Simulation summary

r2SCAN meta-GGA predicts that a (111)-oriented surface of Zr3Se in P42/n has a work function Φ of 3.46 eV. r2SCAN meta-GGA gives a (112)-oriented surface of Pt5SnSi in P4/mmm a work function Φ of 5.22 eV. r2SCAN meta-GGA predicts that a (112)-oriented surface of Fe3NiAl4 in P4/mmm has a work function Φ of 4.67 eV. r2SCAN meta-GGA predicts that a (151)-oriented surface of TbCoGe2 in Cmcm (no spin) has a work function Φ of 4.17 eV. r2SCAN meta-GGA predicts that a (112)-oriented surface of ScNi3 in P-4m2 has a work function Φ of 4.11 eV. r2SCAN meta-GGA gives the (110) surface of TiFeCo2 in P4/mmm a work function Φ of 4.51 eV. r2SCAN meta-GGA predicts that a (131)-oriented surface of TiTaB3 in Cmcm has a work function Φ of 4.42 eV. r2SCAN meta-GGA predicts that a (10-12)-oriented surface of LaNiSnH2 in P63/mmc (another cut, no spin) has a work function Φ of 3.60 eV. r2SCAN meta-GGA gives the (221) surface of TiTaAl2 in P4/mmm a work function Φ of 4.15 eV. r2SCAN meta-GGA predicts that the (010) surface of Cu4Al3 in Cmcm has a work function Φ of 4.53 eV. r2SCAN meta-GGA gives a (100)-oriented surface of Na6Cu7O14 in C2/m a work function Φ of 5.84 eV. r2SCAN meta-GGA gives a (131)-oriented surface of WAl3 in C2/m a work function Φ of 4.47 eV. r2SCAN+rVV10 gives a (0001)-oriented surface of anti-CdCl2-type Y2C a work function Φ of 4.00 eV. Experimentally, Y2C (R-3m) has a work function of 2.9 eV (polycrystal, photoelectron spectroscopy). DFT (PBEsol) gives the (0001) surface of CuCdZnTe3 in P-3m1 a work function Φ of 5.78 eV. r2SCAN meta-GGA gives a (131)-oriented surface of BaNiAs2 in Cmcm (no spin) a work function Φ of 3.43 eV. r2SCAN meta-GGA gives a (110)-oriented surface of NiAlSi in F-43m (no spin) a work function Φ of 4.78 eV. RPBE predicts that the (010) surface of Cu6Sn5 in C2/c has a work function Φ of 4.13 eV. r2SCAN meta-GGA gives a (001)-oriented surface of Mg5Rh4Hg2 in P4/mmm (another cut) a work function Φ of 4.40 eV. r2SCAN meta-GGA gives a (110)-oriented surface of PtAg3 in Pm-3m a work function Φ of 4.60 eV. r2SCAN meta-GGA predicts that a (0001)-oriented surface of ReTc3O in P-3m1 has a work function Φ of 7.27 eV. r2SCAN meta-GGA gives the (100) surface of ZrNbC2 in Fd-3m a work function Φ of 3.45 eV. r2SCAN meta-GGA gives a (110)-oriented surface of FeRh2Zn in Fm-3m a work function Φ of 4.70 eV. r2SCAN meta-GGA predicts that the (21-30) surface of Zr5Si3C in P63/mcm has a work function Φ of 4.39 eV. r2SCAN meta-GGA predicts that a (10-10)-oriented surface of Zr30BeIn4CBi18 in P31m has a work function Φ of 4.03 eV.